DFT results

DFT (r2SCAN) run on NbRh (Pmma), Ag_Nb (site 1 of 2), site fraction 1/12 finished: substitutional energy = 1.16 eV
MACE-MPA-0 (machine-learned potential) run on MgCd2Hg2S5 (Imm2), (100) surface, 6.2 Å film finished: specific surface energy = 0.34 J/m2
DFT (PBEsol) run on Y3SeS2 (P-3m1), Sc_Y (next to 6 S), site fraction 1/12 finished: substitutional energy = 0.47 eV
DFT (r2SCAN) run on Ta2NbAsP2, thin film exposing the (010) face, thickness ≈ 15 Å, indexed as {10-10} in the underlying hexagonal cell, Mo substituted for the outermost Ta finished: calculated E_gap = 0.00 eV
PET-OMat-S (machine-learned potential) run on MnNi3Ga (C2/c), (001) face, 8.2 Å thick layer finished: specific surface energy = 1.68 J/m2
HISS+SOC run on Sc2AsSb (P4/mmm), (110) face, 16.9 Å thick layer (remark: doubtful: it includes the strain energy of another functional's geometry) finished: specific surface energy = 0.56 J/m2
DFT (r2SCAN) run on Pb2Sn4S3Se3 (P2/m), (110) face, 7.2 Å thick layer finished: calculated E_gap = 0.66 eV
DFT (r2SCAN) run on Mg2HfZrN4 (P2/m), Bi_Zr, site fraction 1/4 finished: a-axis lattice constant = 5.480 Å, lattice constant b = 3.215 Å, cell length c = 5.575 Å, ⟨d⟩ from the doped site to its 6 NNs = 2.324 Å, change in cell volume per atom = 1.799 %
DFT (LDA) run on Ir2AuZn3 (P4/mmm), (101) face, 11.6 Å thick layer finished: WF = 4.76 eV
hybrid DFT (HSE06) run on wurtzite SiC finished: calculated largest energy gap near the Fermi level = 3.164 eV, calculated occupied-unoccupied gap = 3.164 eV; vs expt.: band gap = 3.33 eV (optical)
DFT (PBEsol) run on SrRuTeO6 (P312), F_O, site fraction 1/18 finished: substitutional energy = -0.69 eV
rMS-RPBEl run on PdPtSb2 (P-3m1), H_i (q = 0), 36-atom supercell finished: electronic DOS in a window of about ±0.4 eV centered on the Fermi energy = 0.475 states/eV per atom
DFT (PBEsol) run on HfIrPtNi (Pmmm), Ga substituting for Pt, 1 in 8 finished: substitutional energy = 0.17 eV
PET-MAD-S 1.6 (machine-learned potential) run on SrCa2Au (Pnma) finished: softest optical mode frequency at q = 0 (negative if unstable) = 12.85 1/cm
PET-OMat-S (machine-learned potential) run on Li6Ce2BiAs3 (Cm) finished: isotropic shear modulus μ (Hill approximation) = 35.01 GPa, polycrystalline Young's modulus (Hill) = 83.15 GPa, highest zone-center phonon frequency of the computed cell = 429.7 1/cm, enthalpy of mixing ΔH_mix from the P-3m1 end members Li3CeAs2 and Li3CeBi2 = 22.58 meV per atom, Voigt-Reuss-Hill Poisson ratio ν_VRH = 0.187, isotropic aggregate V_P = 4.162 km/s
AM05 run on Co2Pt3Cu (P4/mmm), (101) face, 5.2 Å thick layer finished: WF = 5.01 eV